DFT results

Crystal	Symmetry	System	expt.	Theory	Remark	Result
rhombohedral In₄Te₃	R3̄m, No. 166	-	-	PBEsol	-	lowest optical phonon at the zone centre (negative if imaginary) 47.43 cm⁻¹
trigonal GaIn₂Te₃	P3̄m1, No. 164	-	-	r2SCAN	doubtful	Drude plasma energy (along c) 5.134 eV
hexagonal MoTe₂	P6̄m2, No. 187	+3% (0001) biaxial strain	unstrained MoTe2 (P63/mmc): smallest direct gap = 1.03 eV (room-temperature photoluminescence)	HSE06	-	calculated smallest direct gap 1.290 eV
tetragonal PdV₅	P4/mmm, No. 123	-	-	HSE06	-	density of states within about 0.2 eV of the Fermi level 0.681 states/eV per atom; elastic constant C11 314.0 GPa; elastic constant C12 161.2 GPa; elastic constant C13 153.2 GPa; elastic constant C33 311.8 GPa; elastic constant C44 -87.55 GPa
tetragonal Pd₄Mn₄Ge	I4/mmm, No. 139	-	-	PBEsol+SOC	not the ground state	magnetic moment 1.80 μB/atom
monoclinic SnLiNaO₃	C2, No. 5	-	-	PBEsol	-	elastic Debye temperature 358.0 K
Na2CsNbO4	I-42m	-3% biaxial strain in the (001) plane, other dimensions held	-	PBEsol	-	energy relative to the unstrained cell 13.52 meV/atom; mean in-plane stress, positive in tension -4.141 GPa
antiperovskite Mg₃NSb	-	-	-	r2SCAN	-	shear modulus (Hill average) 68.91 GPa; Young's modulus (Hill average) 163.7 GPa; elastic constant C11 160.2 GPa; elastic constant C12 50.89 GPa; elastic constant C44 80.45 GPa; highest zone-centre vibration of the computed cell 461.8 cm⁻¹
hexagonal SnHf₄C₂Se	P6̄m2, No. 187	-	-	HSE06	-	calculated band gap 0.00 eV
monoclinic PdAs₂	C2/c, No. 15	-	-	PBEsol+DMFT	-	largest lasting moment of a d shell in the paramagnet 0.018 μB; largest instantaneous moment of a d shell 0.759 μB
tetragonal Zn₂Al₂Ba	I4/mmm, No. 139	-	-	HSE06	-	density of states within about 0.2 eV of the Fermi level 0.353 states/eV per atom; shear modulus (Hill average) 33.00 GPa; Young's modulus (Hill average) 80.99 GPa; elastic constant C11 99.00 GPa; elastic constant C12 9.22 GPa; elastic constant C13 38.39 GPa
orthorhombic VAl₃O₄Cl₄	Fmm2, No. 42	-	-	MACE-MPA-0+D3(BJ) (machine-learned potential)	-	shear modulus (Hill average) 21.48 GPa; Young's modulus (Hill average) 52.73 GPa; Poisson's ratio (Hill average) 0.228
tetragonal GaZn₃Ca	I4mm, No. 107	-	-	r2SCAN	-	formation energy -0.33 eV/atom
monoclinic Cd₄PbS₃Se₂	C2/m, No. 12	-	-	LDA	doubtful: the gap is so narrow that the bands may be crossed or inverted	calculated band gap 0.13 eV
monoclinic Zn₃PbS₂Se₂	Pm, No. 6	at the lattice parameters of HgZn₃S₂Se₂	-	HSE06	-	lowest optical phonon at the zone centre (negative if imaginary) 25.66 cm⁻¹
rhombohedral NiBaCl₆	R3̄m, No. 166	-	-	r2SCAN	-	formation energy -1.43 eV/atom